Simulation summary

Within r²SCAN+rVV10, Ca2C3 (space group Pa-3) is found to have a bulk modulus of 68 GPa. In experiments on Ca2C3 (monoclinic C2/m), the bulk modulus is 84 GPa (synchrotron powder XRD on decompression).
Within DFT-r2SCAN, tantalum(V) oxide (Ta$_{2}$O$_{5}$) (space group P2/m) is found to have a volume of 13.3 Å³/atom. As measured, Ta2O5 (Pmmm) has a volume of 12.73 Å³/atom (diffraction).
Ni2TiSn (space group Fm-3m) was studied in DFT-r2SCAN, where its volume equals 13.9 Å³/atom. In experiments on it, the volume is 14.11 Å³/atom (diffraction).
Rb$_{12}$Zn$_{17}$GeS$_{24}$ (space group C2) was studied in DFT-r2SCAN, where its computed band gap equals 2.04 eV.
SrBe$_{2}$BO$_{4}$F (space group P31c) was studied in DFT-r2SCAN, where its density equals 4.16 g/cm³, its energy above competing phases equals 124 meV/atom and its cohesive energy equals 6.15 eV/atom.
Within DFT-HSE06, RbKGa$_{2}$O$_{4}$ (space group I-4) is found to have a net magnetic moment of 0.00 μB/atom.
Ge5Se4S (space group C2/m) was studied in DFT-r2SCAN, where its bulk modulus equals 63 GPa.
barium cobalt tantalate (Ba$_{3}$CoTa$_{2}$O$_{9}$) (space group P-3m1) was studied in r²SCAN+U (remark: the magnetic order is undecided), where its net magnetic moment equals 0.00 μB/atom. Experimentally, it has a saturation moment per atom of 0.1033 μB (hexagonal (trigonal) triple perovskite, powder, 2.1 K, magnetisation isotherm).
ZnMnTeO$_{6}$ (space group P321) was studied in r²SCAN+U, where its computed band gap equals 2.38 eV.
LiAcMgN$_{2}$ (space group P2/m) was studied in DFT-r2SCAN, where its volume equals 14.9 Å³/atom.
Within r²SCAN+U, CuNiVO$_{4}$ (space group Imma) is found to have a density of 5.48 g/cm³ and an energy above competing phases of 36 meV/atom.
Within DFT-r2SCAN, Ti$_{8}$Ir$_{4}$PtAu$_{3}$Zn$_{2}$ (space group Amm2) is found to have a formation energy of -0.66 eV/atom.
RbSr$_{3}$AsI$_{4}$ (space group P2$_{1}$/m) was studied in DFT-r2SCAN, where its bulk modulus equals 12 GPa.
Within r²SCAN+rVV10, a (20-3)-oriented Li$_{2}$TlMgSbSe$_{4}$ surface (space group Cm) is found to have a surface energy of 0.43 J/m2.
a (110)-oriented Hg$_{2}$CdZnS$_{4}$ surface (space group I-42m) was studied in DFT-r2SCAN, where its surface energy equals 0.37 J/m2.
a (10-11)-oriented Ta$_{3}$BeB$_{5}$ surface (space group P-62m) was studied in DFT-r2SCAN, where its surface energy equals 2.92 J/m2.
Within r²SCAN+rVV10, LaI$_{2}$Br (space group Cmcm) is found to have a bulk modulus of 15 GPa.
Within DFT-r2SCAN, inverse spinel NiFe2O4 (space group Imma) is found to have a net magnetic moment of 0.29 μB/atom. In experiments on NiFe2O4 (spinel, Fd-3m), the saturation moment per atom is 0.343 μB.
A (10-11)-oriented surface of gurimite (barium orthovanadate) was studied in DFT-r2SCAN, where its surface energy equals 0.66 J/m2.
potassium metagallate (KGaO$_{2}$) (space group Pbca) was studied in derived from HSE06, and from the study of self-trapping (r²SCAN, with the carrier's self-interaction removed), with any spin-orbit correction, where its computed band gap, with any spin-orbit shift, less the depth of the self-trapped hole's level equals 3.01 eV.
Cs$_{3}$Sc$_{8}$Th$_{3}$Se$_{16}$ (space group P3m1) was studied in DFT-PBEsol, where its bulk modulus equals 51 GPa.
Ra$_{2}$InPaO$_{6}$ (space group P-3m1) was studied in DFT-r2SCAN, where its density equals 8.67 g/cm³, its energy above competing phases equals 61 meV/atom and its cohesive energy equals 5.91 eV/atom.
Within DFT-r2SCAN, Ni$_{12}$Zn$_{3}$Si (space group Im-3m) is found to have a formation energy of -0.19 eV/atom.
Cs$_{2}$Zr$_{9}$C$_{6}$Bi$_{2}$Te$_{2}$ (space group R-3) was studied in DFT-PBEsol, where its density equals 6.69 g/cm³, its energy above competing phases equals 64 meV/atom and its states at Fermi level equals 0.48 per eV per atom.
Within r²SCAN+rVV10, NaSiSe$_{2}$ (space group P2/m) is found to have a volume of 25.2 Å³/atom.
Within PBEsol against the same structure relaxed again, BaPd (space group P63/mmc) (compare: structure) is found to have an energy in PBEsol above the lower structure in its try's report of 69 meV per atom.
Within DFT-r2SCAN, Nb$_{5}$Si$_{3}$B (space group P6$_{3}$/mcm) is found to have a formation energy of -0.75 eV/atom.
Within DFT-r2SCAN, Ca$_{12}$Ga$_{11}$Si$_{12}$AsN$_{36}$ (space group P1) is found to have a volume of 12.1 Å³/atom.
Within r²SCAN+rVV10, Sr3SnSe2S2 (space group Cm) is found to have a density of 4.36 g/cm³, an energy above competing phases of 25 meV/atom and a cohesive energy of 4.54 eV/atom.
Cu$_{2}$W$_{4}$O$_{11}$Te$_{2}$ (space group Ccce) was studied in DFT-r2SCAN, where its formation energy equals -1.79 eV/atom.
Within r²SCAN+rVV10, a (10-10)-oriented TiSi(P$_{2}$O$_{7}$)$_{2}$ surface (space group P-3) (remark: about 2.6 eV less on a face of like energy) is found to have a semilocal ionisation energy of 11.32 eV and a semilocal electron affinity of 7.63 eV.
Mo$_{6}$Ru$_{3}$PtN$_{2}$ (space group R32) was studied in DFT-r2SCAN, where its shear modulus equals 111 GPa and its Young's modulus equals 299 GPa.